Within r2SCAN+rVV10, PbGe2I6 (R-3) is found to have a V/N of 38 Å³/atom.
Within r2SCAN, CaCdSi2P4 (I-4) is found to have a V/N of 22 Å³/atom.
HgCdO2 (C2/m) was studied in r2SCAN+rVV10, where its V/N equals 15 Å³/atom. In the lab, it shows a volume of 15.04 Å³/atom (diffraction).
La7LuTa8O8N16 (Cm) (no spin) was studied in HSE06, where its V/N equals 13 Å³/atom.